Calculated properties

[DD-r2SCANH with spin-orbit coupling] Al₄PbO₇ in Pmn2₁: calculated band-gap energy = 6.41 eV
[PBEsol] Ti₂ZrSb(101) surface in Cmcm: surface formation energy = 1.79 J m-2
[Boltzmann equation in r2SCAN, with Pb's mass set to 118.7] PbBe₂GeSb₄ in I4̄, temperature: 300, mass of: Pb, mass: 118.7: mean relative phonon linewidth at 300 K (BTE, r2SCAN, one element's mass changed) = 0.59 %, off-diagonal share of the phonon thermal conductivity at 300 K from r2SCAN Boltzmann transport with one atomic species assigned a different mass = 0.23 %, 4-phonon to total scattering rate ratio τ_4ph⁻¹/τ_tot⁻¹ for heat-carrying modes with one element's mass rescaled (phonon BTE, r2SCAN, 300 K) = 8.1 %, phonon MFP at 50% κL accumulation at 300 K from the r2SCAN BTE with the atomic mass of one element modified = 396.2 nm
[r2SCAN] FeB-type MnB in Pnma, species: O2: negative of the reaction energy for O₂ uptake = 7.63 eV per molecule, first-step O₂ uptake by mass = 60.8 %
[DD-RSH-CAM with spin-orbit coupling] rock-salt BaO in Fm-3m: calculated band-gap energy = 4.49 eV; vs experiment: band gap = 3.98 eV (NaCl structure, 2 K, direct, at X)
[r2SCAN] TaMgLaCaO₆ in P2₁: density = 6.48 g cm⁻³, E_hull (compound itself excluded from the hull) = -26 meV/atom, cohesive energy = 6.67 eV/atom
[PBEsol+DMFT at 600 K, paramagnetic] orthorhombic MnNdO₃, double counting: following, kelvin: 600 (remark: 4f levels left out; 4f moments left out): gap in the paramagnetic DMFT spectral function = 1.1 eV, maximum persistent local moment μ_loc (one Cartesian component, paramagnetic DMFT) = 3.88 μ_B, maximum instantaneous local moment along a single axis (DMFT) = 3.97 μ_B
[r2SCAN] VO in Pmmn: atomic volume = 9.7 A^3/atom; vs experiment: VO (Fm-3m): volume = 8.74 Å³/atom (diffraction)
[anisotropic Eliashberg theory in r2SCAN] AgSr₈N₄ in R3̄m: superconducting transition temperature from anisotropic Eliashberg theory in r2SCAN, including any correction for spin-orbit coupling = 0.0 K
[HSE06] Tl₃S₂ in Pm: calculated lowest direct bandgap = 0.96 eV
[HSE06] Ag₃AsS₄ in I4̄2m: calculated band-gap energy = 1.52 eV
[r2SCAN, for the best-conducting or the mean polarisation] Nb₂Se in C2/m (remark: above a zero of ε1 at 0.88 eV that is too damped to count): lowest plasmon energy for the electric field along the most conductive direction or averaged over directions = 21.31 eV
[r2SCAN] ZnRh2O4 in Fd-3m, (111) surface: ionization potential = 4.19 eV
[r2SCAN+U] K₄Fe(P₃O₉)₂·4H₂O in P1̄: E_f = -2.05 eV/atom
[Meep, on r2SCAN+U with the gap of HSE06] V₁₀Mg₉O₂₄ in P1̄: wire grid polariser extinction ratio (ER) at 365 nm = 4.1 dB, optical transmittance of the wire grid at a wavelength of 365 nm = 83 %
[r2SCAN, for the best-conducting or the mean polarisation] WTiN₂ in P4/mmm (remark: above a zero of ε1 at 3.87 eV that is too damped to count): lowest plasmon energy for the electric field along the most conductive direction or averaged over directions = 16.81 eV